Crystal & Symmetry & Case & Theory & Remark & Result & experimental value \\
\hline
monoclinic Ag3VO4 & - & on the r2SCAN structure & DD-r2SCANH with spin-orbit coupling & - & calculated smallest valence-to-conduction band separation at the same k-point 2.81 eV & - \\
double perovskite Ba2EuSbO6 & - & - & HSE06+D3 & - & calculated smallest valence-to-conduction band separation at the same k-point 3.78 eV & - \\
barium bismuth indium sulfide (Ba2BiInS5) & Cmc21 & - & HSE06 & - & calculated bandgap 2.35 eV & band gap 1.55 eV (UV-vis-NIR optical absorption) \\
Y-Sn compound Y5Sn3 & P63/mcm & - & MACE-MPA-0 (a learned potential that was trained on PBE), at its own relaxed structure and not DFT's & - & enthalpy of formation -0.77 eV per atom & formation enthalpy -582.4 kJ/mol (calorimetry) \\
alpha-Cd3As2 & I41/acd & - & PBEsol & - & a-axis lattice constant 12.599 angstrom; c-axis lattice parameter 25.439 angstrom & a = 12.67, c = 25.48 Å (α, body-centered tetragonal, single crystal, X-ray Weissenberg photographs) \\
Ce-Rh-In compound CeRhIn5 & P4/mmm & - & r2SCAN & - & volume 23.6 Å3/atom & - \\
osmium oxide (OsO4) & C2/c & - & r2SCAN0 & - & calculated smallest valence-to-conduction band separation at the same k-point 6.03 eV & - \\
BiVO2(SeO3)2 & P21/c & - & B3LYP & it relaxed far from the starting structure & calculated bandgap 4.51 eV & - \\
cesium silver bismuth bromide (Cs2AgBiBr6) & Fm-3m & - & vdW-DF3-opt2 & - & bulk modulus B 27 GPa & bulk modulus 27.3 GPa \\
B2 HfCo & - & - & r2SCAN & - & enthalpy of formation -0.43 eV per atom & formation enthalpy -85.6 kJ/mol, or -0.4436 eV/atom (298 K, direct synthesis calorimetry) \\
Ba3P3O10Cl & Pca21 & - & B3LYP & - & volume 17.5 Å3/atom & volume 16.64 Å³/atom (293 K, diffraction) \\
CsTi3Bi5 & P6/mmm & - & PBE0 & - & a-axis lattice constant 5.745 angstrom; c-axis lattice parameter 9.912 angstrom & - \\
cubic SiP2O7 & Pa-3 & - & RPBE & - & enthalpy of formation -2.05 eV per atom & - \\
alpha-WB & I41/amd & - & r2SCAN0 & - & enthalpy of formation -0.40 eV per atom & formation enthalpy -17 kcal/mol (298 K) \\
half-Heusler HfNiSn & F-43m & - & r2SCAN+rVV10 & - & elastic constant C33 273 GPa; elastic constant C44 82.9 GPa; elastic constant C66 82.9 GPa & - \\
KY(TeO3)2 & Pnma & - & rVV10 & - & enthalpy of formation -2.04 eV per atom & - \\